| Compound | Space group | Case | Method | Computed band gap Eg [eV] | expt. |
|---|---|---|---|---|---|
| hexagonal K2AgSb | No. 194 | - | HSE06 | 0.46 | - |
| CeOs4P12 | Im-3 | - | r2SCAN | 0.18 | optical gap 0.3 eV (filled skutterudite, optical) |
| orthorhombic Sr3Pb5TeBr14 | No. 44 | - | HSE06+D3 | 2.80 | - |
| hexagonal NaSnP | No. 186 | - | HSE06 | 1.06 | optical gap 0.95 eV (from a Tauc plot for an indirect gap, at an unstated temperature, by diffuse reflectance) |
| monoclinic Na2ZnSiTe4 | No. 5 | - | r2SCAN+rVV10 | 1.76 | - |
| monoclinic Tl4BeO2F2 | No. 5 | - | r2SCAN | 1.69 | - |
| monoclinic La2IrGe2 | No. 12 | - | r2SCAN | 0.00 | - |
| hexagonal AuCN | No. 183 | - | GW (G0W0 from r2SCAN) | 2.52 | - |
| rhombohedral CaMg4O5 | No. 166 | - | HSE06 | 6.07 | - |
| tetragonal ThHf3O8 | No. 111 | - | HSE06 | 5.68 | - |
| tetragonal Cu2HgSnS4 | No. 121 | - | HSE06 | 0.80 | band gap 0.9 eV (powder, diffuse reflectance) |
| NbSBr3 | C2 | - | HSE06 | 2.63 | - |
| tetragonal CaHI | No. 129 | - | HSE06+D3 | 3.91 | - |
| trigonal ThH2Br2 | No. 164 | start: r²SCAN | GW (G0W0 from r2SCAN) | 4.12 | - |
| orthorhombic KLiO | No. 64 | - | r2SCAN | 3.25 | - |
| RbAsTe2 | R-3m | - | HSE06 | 1.16 | - |